First-principles data

ZrRuNiSi2 (F222)
functional: PBE
volume: 14.7 Å³ per atom

LaAuSn intermetallic (#186), Li_Au, 25% Li doping, +1.2% biaxial strain in the (0001) plane
functional: PBEsol
lattice constant a: 4.810 Å
lattice constant c: 7.646 Å
mean distance from the doped site to its 7 nearest neighbours: 3.066 Å
change in volume per atom: 0.171 %

alpha-GeSe (#62), 2D sheet, 3 ML
functional: LDA
ionization potential: 4.76 eV
experiment: GeSe (orthorhombic (GeS-type, Pnma)): ionisation energy = 5.47 eV (photoemission)

Al2MgS2Se2 (#166), P_Se, 1 in every 8, with -2.4% equibiaxial strain parallel to (0001) in the ordered crystal's frame
functional: LDA
theoretical widest gap near the Fermi level: 2.210 eV
theoretical gap between filled and empty levels: 0.000 eV